Simulation summary

r2SCAN meta-GGA gives a (001)-oriented surface of orthorhombic tritantalum pentanitride (film thickness 10.3 Å) a calculated band gap of 1.5 eV.

DFT (PBE) gives a (110)-oriented surface of anatase titania (I41/amd) (film thickness 9.3 Å) an electron affinity of 4.5 eV. When TiO2 (anatase, I41/amd) is measured, the electron affinity is 3.9 eV.

DFT (PBEsol) predicts that intermetallic ScZrCu2 (P4/mmm) has a formation energy of -0.2 eV/atom.

DFT-LDA predicts that a (001)-oriented surface of cubic zirconium mononitride (film thickness 9.2 Å) has a surface energy of 1.9 J/m2.

DFT-LDA predicts that a neutral N vacancy defect in ordered Hf0.5Zr0.5N (P-6m2) (36-atom supercell) has a density of states within about 0.4 eV of the Fermi level of 0.273 states/eV per atom.

DFT-LDA gives Li6VBr4Cl4 (I4/mmm) a formation energy of -1.7 eV/atom.

MACE-MPA-0 (machine-learned potential) gives a neutral Mg-on-Cu antisite in S phase (MgCuAl2) (32-atom cell, chemical potentials of the pure elements) a formation energy of 1.8 eV.

PBE+D3(BJ) gives ordered InSe0.5S0.5 (P-3m1) an elastic constant C13 of 13.22 GPa, an elastic constant C33 of 37.43 GPa and an elastic constant C44 of 9.38 GPa.

DFT (PBEsol) gives In substituting for Nb in NbSiC2 (P3m1) (1 in 9) a lattice constant a of 3.196 Å, a lattice constant c of 5.535 Å, a mean distance from the doped site to its 4 nearest neighbours of 2.192 Å and a change in volume per atom of 0.718 %.

r2SCAN meta-GGA gives a Se atom occupying an As lattice site in barium silver arsenide (BaAgAs) (P63/mmc) (1 out of 8) a lattice constant a of 4.630 Å, a lattice constant c of 9.041 Å, a mean distance from the doped site to its 3 nearest neighbours of 2.826 Å and a change in volume per atom of 0.620 %.

LAK predicts that a neutral Al-on-Mo antisite in ordered Ta0.5Nb0.5MoAl6 (Pmmm) (32-atom cell, chemical potentials of the pure elements) (remark: doubtful: it includes the strain energy of another functional's geometry) has a formation energy of 2.4 eV.

PW91 gives a Pb atom occupying a Bi lattice site in a sheet of GeBi2Te4 (biaxially strained in plane by +1%, doped at 1 in 8) (remark: doubtful: the k-mesh, or the interpolation on it, may be too coarse) a work function of 5.3 eV.

PET-OMat-S (machine-learned potential) predicts that strontium hydride bromide (P4/nmm) has a volume of 22 Å³/atom. In the lab, it shows a volume of 21.99 Å³/atom (diffraction).

MACE-MPA-0 (machine-learned potential) gives yttrium indium aluminum oxide (YInAl2O6) (R3) a bulk modulus of 175 GPa.

DFT (PBE) gives a neutral Ta vacancy defect in M-type lutetium orthotantalate (C2/c) (24-atom supercell) a mean outward shift of the defect site's first shell of neighbours of 0.210 Å and a largest shift of a host atom of 0.335 Å.

DFT-LDA predicts that a S atom occupying a N lattice site in Ta6CN2 (P-31m) (1 out of 6) (remark: doubtful: it includes the strain energy of another functional's geometry) has a substitution energy of 3.2 eV.

optB88-vdW predicts that tetragonal iron monotelluride (P4/nmm) (remark: doubtful: it includes the strain energy of another functional's geometry) has a formation energy of 0.1 eV/atom.

r2SCAN meta-GGA predicts that a (11-20)-oriented surface of titanium niobium aluminum carbide (TiNbAlC) (P63mc) (film thickness 6.2 Å) has a work function of 3.3 eV.

r2SCAN meta-GGA gives a (11-20)-oriented surface of Al2NP (P3m1) (film thickness 8.6 Å) a mean distance to the nearest neighbour of 1.972 Å, a distance between the film's outermost nuclei of 7.987 Å and a shortest distance between two atoms of 1.797 Å.

PBE+D3(BJ) gives a sheet of TiMo2VTe8 (Pm) (1 layer) a density of states within about 0.2 eV of the Fermi level of 0.553 states/eV per atom.

DFT (PBE) predicts that the (001) surface of MoCr2Ge6 (C222) (6.7 Å film) (remark: doubtful) has a mean distance to the nearest neighbour of 2.543 Å, a distance between the film's outermost nuclei of 4.765 Å and a shortest distance between two atoms of 2.424 Å.

DFT (PBE) predicts that a Cl atom occupying an O lattice site in normal spinel dimagnesium titanate (x_Cl = 12.5%) has a calculated widest gap near the Fermi level of 2.878 eV and a calculated gap between filled and empty levels of 0.597 eV.

DFT (PBEsol) gives the (010) surface of monoclinic Ga2S3 (Cc) (12.8 Å film) an ionization energy of 5.9 eV.

r2SCAN meta-GGA predicts that the (001) surface of InNbO4 (P2/c) (5.1 Å film) has a surface energy of 1.3 J/m2.